First-principles data

hybrid DFT (HSE06) gives Li2ScTlS2Se2 (P1) a longest Tl bond length in the first coordination shell of 2.641 Å.

DFT (PBEsol) predicts that SrCoO6I (P312) (remark: without LO-TO splitting) has a highest-frequency Γ mode without LO–TO splitting of 674 cm^-1.

PET-OMat-S (machine-learned potential) predicts that scheelite-type barium tungstate (I4_1/a, no. 88) (+3.6% [110]/[001] shear strain) (remark: without LO-TO splitting) has a highest-frequency Γ mode without LO–TO splitting of 869 cm^-1. Measurements on unstrained BaWO4 (I41/a) find a highest zone-centre phonon of 925 cm⁻¹ (spontaneous Raman).

DFT (PBEsol) predicts that AgCu7 (Fm-3m, no. 225) has an E_form of 0.06 eV/atom.